F6InNaSn (No. 149), (0001)-plane biaxial strain: +0.5% by r²SCAN => volume per atom 18.1 Å³ per atom
Ta5W (No. 123) by GGA-PBEsol => volume per atom 17.3 Å³ per atom
AuSr2 (No. 225) by DFT-LDA => volume per atom 34.1 Å³ per atom
Ga2NP (No. 115) by r²SCAN => volume per atom 15.3 Å³ per atom
Hg3Zn5S5Se3 (P3m1) by r²SCAN => volume per atom 23.0 Å³ per atom
PdTe (Cmcm) by HISS+SOC => volume per atom 23.0 Å³ per atom [measured: PdTe (P63/mmc): volume 21.17 Å³/atom (diffraction)]
HfPt2Se8Sn (No. 10), +1.2% axial strain in the [100] direction by r2SCAN+D3(BJ) => volume per atom 23.8 Å³ per atom
S3TeZr2 (No. 156), (0001)-plane biaxial strain: +1% by rVV10 => volume per atom 25.4 Å³ per atom
Rh2Ru (No. 164) by DFT-LDA => volume per atom 13.2 Å³ per atom
CoMo3 (Immm), -0.5% uniaxial strain along [001] by HSE => volume per atom 14.6 Å³ per atom
Ca2RuZn6 (No. 164) by SOGGA => volume per atom 17.4 Å³ per atom
AsCuS (No. 164), (10-10)-plane biaxial strain: -2.4% by HISS => volume per atom 18.8 Å³ per atom [measured: unstrained AsCuS (Pnma): volume 19.37 Å³/atom (diffraction)]
Li2MgSiTe4 (No. 121) by GGA-PBEsol => volume per atom 29.6 Å³ per atom
zinc-blende CdS (F-43m) by AM05 => volume per atom 25.1 Å³ per atom [measured: volume 24.81 Å³/atom (diffraction)]
CaLa2NSn (No. 123) by HSE => volume per atom 25.6 Å³ per atom
Al2AsIn2N3 (No. 25) by DFT-LDA => volume per atom 15.1 Å³ per atom